GeCd<sub>2</sub>Zn<sub>3</sub>O<sub>6</sub> [R3] by PET-OMat-S (machine-learned potential) => frequency of the lowest Γ-point optical mode (negative values denote imaginary frequencies) 65.36 cm⁻¹
K2NiF4-type Rb2ZnF4 [I4/mmm] by WC => calculated smallest valence-to-conduction band gap at the same k-point 5.571 eV
gamma-TaNO by DD-r²SCANH => calculated smallest valence-to-conduction band gap at the same k-point 3.873 eV [experimental value: smallest direct gap = 2.59 eV (powder, optical)]
KNaZn2P2 [P-3m1] by PBEsol => incompressibility 43 GPa
Ge<sub>7</sub>C [Pm] by LDA => frequency of the lowest Γ-point optical mode (negative values denote imaginary frequencies) 53.70 cm⁻¹
CuSnF<sub>6</sub> [P-1], -3% uniaxial strain along [010] by r²SCAN+rVV10 => V/N 12.3 Å3/atom [experimental value: unstrained CuSnF6 (P-1): volume = 13.44 Å³/atom (diffraction)]
InGa<sub>2</sub>PAs<sub>2</sub> [P3m1] by r2SCAN => lattice parameter a 4.055 Å, cell parameter along the c axis 10.00 Å, density 5.072 g/cm³, mean nearest-neighbor separation 2.442 Å
CsK2ScP2O8 [P-3m1], -1.2% uniaxial strain along [11-20] by HSE06 => calculated E<sub>g</sub> 6.27 eV
Ga<sub>2</sub>AlTe<sub>3</sub> [C2/m], +1.2% uniaxial strain along [010] by rVV10 => frequency of the lowest Γ-point optical mode (negative values denote imaginary frequencies) 40.02 cm⁻¹
Zr<sub>3</sub>C<sub>2</sub>N [P-3m1] by HSEsol+SOC => calculated E<sub>g</sub> 0.00 eV
ordered Sr<sub>0.75</sub>Ca<sub>0.25</sub>O<sub>2</sub> [P2] by HSE06 => V/N 14.5 Å3/atom
Ba<sub>2</sub>Au<sub>2</sub>Sn [Immm], -1.5% biaxial strain in the (100) plane by HSE06 => V/N 30.0 Å3/atom